DFT results

With r²SCAN+DMFT at 600 K, paramagnetic, we obtain for the potassium niobium oxide KNb<sub>3</sub>O<sub>8</sub> [No. 63] (structure from r2SCAN relaxation) a calculated band gap E<sub>g</sub> of 4.50 eV. When it is measured, the optical gap is 3.7 eV (at an unstated temperature, on a powder).
With revPBE, we obtain for orthorhombic Sb<sub>2</sub>Se<sub>3</sub> (remark: it relaxed far from the starting structure) an a of 18.098 angstrom, a unit-cell parameter b of 4.064 angstrom and a length of lattice vector c of 11.178 angstrom. When it is measured, a = 11.77, b = 3.962, c = 11.62 Å (diffraction, on the paper's own axes).